[GGA-PBEsol] rhombohedral ordered Sc0.8In0.2N (R-3m), +1% biaxial strain in the (0001) plane: cell volume per atom = 11.6 Å3/atom
[GGA-PBE] orthorhombic Ba2AsVO6 (Amm2) (remark: doubtful: the k-mesh, or the interpolation on it, may be too coarse): largest local spin magnetic moment μ_spin = 0.668 μB
[GGA-PBE] monoclinic TaNb2VO10 (Pm), -1.2% uniaxial strain along [010]: unit-cell edge length a = 4.000 Å, length of lattice vector b = 3.747 Å, lattice constant c = 12.84 Å, density ρ = 4.985 g/cc, ⟨dNN⟩ = 1.827 Å, shortest Ta–neighbor distance in the first coordination shell = 1.843 Å
[r²SCAN] monoclinic CdSnO3 (C2/m), -3% biaxial strain in the (001) plane: average electron effective mass = 0.20 m₀
[PET-OMat-S (machine-learned potential)] rhombohedral KPd2O3 (R-3m), -1% biaxial strain in the (0001) plane: E(ε) − E(0) = 1.672 meV per atom, half-trace of the in-plane stress tensor (compression negative) = -1.559 GPa
[SevenNet-l3i5 (machine-learned potential)] rhombohedral Hf3Zr3AlSn (R-3): enthalpy of formation = -0.28 eV atom⁻¹
[rigid-ion Morse (force field)] tetragonal ordered Sn0.5Ge0.5O2 (I-4m2), +1.2% uniaxial strain along [001]: cell volume per atom = 11.8 Å3/atom
[r2SCAN+rVV10] orthorhombic Sc2InB2N5 (Immm): electronic density of states near the Fermi level (within about 0.2 eV) = 0.087 states/eV per atom
[GGA-PBE] hexagonal TiSiC2 (P6_3mc), +1.6% biaxial strain in the (11-20) plane: directional harmonic mean hole mass ⟨1/mh*⟩⁻¹ = 1.518 m₀, E(ε) − E(0) = 6.950 meV per atom, half-trace of the in-plane stress tensor (compression negative) = 5.886 GPa
[RPBE] In3GaO6 (R3), +1.5% biaxial strain in the (0001) plane: average electron effective mass = 0.16 m₀
[r²SCAN] wurtzite AlN, +1% uniaxial strain along [11-20]: cell volume per atom = 10.4 Å3/atom [measured: unstrained AlN (P63mc): volume 10.43 Å³/atom (diffraction)]
[GGA-PBE] monoclinic Si2GeN4 (P2_1/m), +2% uniaxial strain along [010], other dimensions held: directional harmonic mean hole mass ⟨1/mh*⟩⁻¹ = 1.059 m₀
[GGA-PBEsol] tetragonal Fe2Co3Ni3 (P4mm): enthalpy of formation = -0.04 eV atom⁻¹
[GGA-PBE] tetragonal Sr2TiIrO6 (P4/mbm) (remark: doubtful: the average over energy may be far from the value at the Fermi level itself, and can even change the other way): electronic density of states near the Fermi level (within about 0.4 eV) = 0.325 states/eV per atom
[GGA-PBE] rhombohedral CaCo4O8 (R-3m): electronic density of states near the Fermi level (within about 0.4 eV) = 0.556 states/eV per atom, spin polarization P close to the Fermi level = -61.32 %, largest local spin magnetic moment μ_spin = 0.420 μB
[GGA-PBE] cubic LiH (Fm-3m): calculated minimum direct energy gap = 2.973 eV
[PET-MAD-S 1.6 (machine-learned potential)] orthorhombic TiVC2 (Pmmm): enthalpy of formation = -0.03 eV atom⁻¹
[HSE] orthorhombic P2Se5 (Fdd2): calculated minimum direct energy gap = 1.292 eV
[GGA-PBEsol] cubic KLaHfTiO6 (F-43m), at 9 GPa: average electron effective mass = 0.57 m₀
[SCAN] cubic InAs (F-43m): empirically estimated Vickers hardness = 3.940 GPa, aggregate compressional wave velocity VP = 4.082 km s⁻¹, transverse sound velocity vt of the polycrystalline aggregate = 2.162 km s⁻¹, ΘD (elastic) = 236.3 K [measured: Vickers hardness 3.3 GPa (sphalerite), longitudinal speed of sound 4.2 km/s, transverse speed of sound 2.35 km/s, Debye temperature 249 K (sphalerite)]
[SevenNet-0 (machine-learned potential)] α-BiFeO3, +2.4% biaxial strain in the (0001) plane, other dimensions held: E(ε) − E(0) = 10.90 meV per atom, half-trace of the in-plane stress tensor (compression negative) = 5.514 GPa
[PET-OMat-S (machine-learned potential)] tetragonal Sr2HfMnO6 (P4/mmm), started as Pmmm: cell volume per atom = 13.1 Å3/atom
[LDA (VWN)] monoclinic ordered GeS0.5Te0.5 (Pm), +1.6% biaxial strain in the (100) plane: calculated VBM–CBM gap = 0.37 eV
[GGA-PBEsol] trigonal LaLuO3 (P3m1), +1.5% uniaxial strain along [11-20], other dimensions held: lowest ω_opt(Γ) (< 0 if imaginary) = 97.99 cm^-1
[HSE] SnO2 (P3221): calculated VBM–CBM gap = 3.35 eV [measured: SnO2 (phase not stated): band gap 3.5 eV (before swift heavy ion irradiation)]
[GGA-PBEsol] orthorhombic MnNiF4 (Cmmm), +2.25% biaxial strain in the (100) plane, other dimensions held: ⟨dNN⟩ = 2.053 Å, shortest Ni–neighbor distance in the first coordination shell = 2.051 Å, longest Ni bond length in the first coordination shell = 2.054 Å
[GGA-PBEsol] Hf2SiN4 (Pm): enthalpy of formation = -1.37 eV atom⁻¹
[GGA-PBEsol] A15 Nb3Ga: enthalpy of formation = -0.21 eV atom⁻¹
[PET-OMAD-S (machine-learned potential)] monoclinic ordered In0.5Ga0.5TlSe2 (P2/m): cell volume per atom = 25.1 Å3/atom
[GGA-PBE] orthorhombic CsO (Immm), +2% uniaxial strain along [001]: directional harmonic mean hole mass ⟨1/mh*⟩⁻¹ = 2.028 m₀
[PET-OMat-S (machine-learned potential)] orthorhombic TiVCo2Si2 (Pmc2_1), +1.2% uniaxial strain along [001]: E(ε) − E(0) = 1.058 meV per atom, stress along the uniaxial loading direction (positive for tension) = 2.346 GPa
[LDA] CuPt-ordered In0.5Al0.5P (R3m), -1.5% biaxial strain in the (0001) plane: cell volume per atom = 22.1 Å3/atom